Computed values

We ran r2SCAN meta-GGA on A15 niobium-germanium and found that its lattice parameter along the a axis is 5.144 Å, its mass density is 8.574 g/cm^3, its mean distance to the closest neighbouring atom is 2.648 Å, its minimum distance from Nb to its nearest neighbors is 2.572 Å and its distance from niobium to the furthest atom in its first coordination sphere is 3.150 Å. As measured, it has a = 5.166 Å (β-W) and a density of 8.47 g/cm³ (β-W type, X-ray density).

When HgAsNI2 (Amm2) is calculated with vdW-DF-cx, the computed direct band gap is 1.271 eV.

We ran DFT (PBEsol) on trigonal selenium (#152) and found that its direction-averaged hole mass mh (harmonic mean) is 0.206 mₑ, its Hill shear modulus is 19.70 GPa, its Hill-averaged Young's modulus is 48.22 GPa, its elastic stiffness constant C11 is 37.01 GPa and its elastic stiffness constant C12 is 10.38 GPa. Experimentally, it has a hole mass of 1.4 m_e (trigonal, density-of-states), a shear modulus of 9.2 GPa (hexagonal, 300 K, Voigt-Reuss-Hill average of measured single-crystal constants), a Young's modulus of 24 GPa, a C11 of 18.7 GPa (hexagonal, single crystal, 300 K) and a C12 of 7.1 GPa (hexagonal, single crystal, 300 K).

When In3Al3P2Sb4 (P3m1) is calculated with DFT (PBEsol), the atomic volume is 28.7 A^3/atom.

When trigonal CoPdCu (#164) (+1.5% (0001) biaxial strain, out-of-plane dimension fixed) is calculated with LAK, the magnetic moment is 0.72 μB per atom.

When tetragonal distrontium rhodate (#139) is calculated with DFT (PBEsol), the average DOS within approximately ±0.2 eV of the Fermi level is 0.467 states/eV per atom, the spin polarisation near the Fermi level is -31.98 % and the maximum atom-resolved spin moment is 0.615 μ_B.

We ran DFT (PBE) on Mg3In3Si2 (Pm) (-2.4% biaxial strain in the (001) plane) and found that its distance from indium to the furthest atom in its first coordination sphere is 3.616 Å and its (001) out-of-plane strain is 2.349 %.

When monoclinic ZrTaSe2Te2 (#8) is calculated with PBE+D3(BJ), the atomic volume is 24.6 A^3/atom.

When WC-type niobium nitride (at 12 GPa) is calculated with rSCAN, the atomic volume is 10.7 A^3/atom. Experiment gives NbN (P-6m2) at ambient pressure a volume of 10.44 Å³/atom (diffraction).

When monoclinic TiGeSi (#15) (+2% [001] uniaxial strain, lateral dimensions fixed) is calculated with DFT (PBE), the average DOS within approximately ±0.2 eV of the Fermi level is 0.393 states/eV per atom, the strain energy is 5.529 meV/atom and the uniaxial normal stress (compression negative) is 5.831 GPa.

We ran DFT (PBE) on orthorhombic zirconium silicate (#65) (cell parameters taken from GeSiO4) and found that its computed direct band gap is 1.457 eV.

When tetragonal Fe2Co2Ni (#107) (strained +3.6% in shear between [110] and [001]) is calculated with DFT (PBEsol), the magnetic moment is 1.83 μB per atom.

When trigonal Ge11C (#156) (under biaxial strain of +0.8% in the (0001) plane) is calculated with GFN1-xTB (tight binding), the atomic volume is 22.6 A^3/atom.

When triclinic Li2BiPF12 (#2) is calculated with PET-MAD-S 1.6 (machine-learned potential), the heat of formation is -2.66 eV per atom.

When tetragonal Sr2TiRuO6 (#87) is calculated with DFT (PBEsol) (remark: doubtful: it includes the strain energy of another functional's geometry), the heat of formation is -2.62 eV per atom.

We ran revPBE on matlockite-type SrFCl (P4/nmm) (+1.2% biaxial strain in the (001) plane) and found that its electron band mass is 0.57 mₑ.

We ran PBE+D3 on α-gallium nitride (+3% (11-20) biaxial strain, out-of-plane dimension fixed) and found that its wavenumber of the lowest-lying optical phonon at the Brillouin zone centre (negative if imaginary) is 130.2 cm^-1.

We ran DFT (PBEsol) on SnGeN2 (R3m) (remark: doubtful) and found that its electron band mass is 0.37 mₑ.

When monoclinic HfTi2C3 (#12) (-1% uniaxial deformation along [100]) is calculated with DFT (PBE), the atomic volume is 11.0 A^3/atom.

We ran DFT (PBEsol) on BaNi2GeAs (C2/m) (-2% uniaxial strain along [010]) and found that its distance from barium to the furthest atom in its first coordination sphere is 4.001 Å and its average transverse strain is 0.779 %.

We ran vdW-DF-cx on LaAlGe (I41md) and found that its average DOS within approximately ±0.2 eV of the Fermi level is 0.185 states/eV per atom.

When orthorhombic germanium dioxide (#56) is calculated with DFT (PBE), the electron band mass is 0.40 mₑ.

We ran PET-OMat-S (machine-learned potential) on GdIr3 (R-3m) and found that its wavenumber of the lowest-lying optical phonon at the Brillouin zone centre (negative if imaginary) is 20.84 cm^-1.

We ran MACE-MPA-0 (machine-learned potential) on orthorhombic Ba2TiPbO6 (#38) (remark: without LO-TO splitting) and found that its ω_max(Γ) is 662 cm^-1.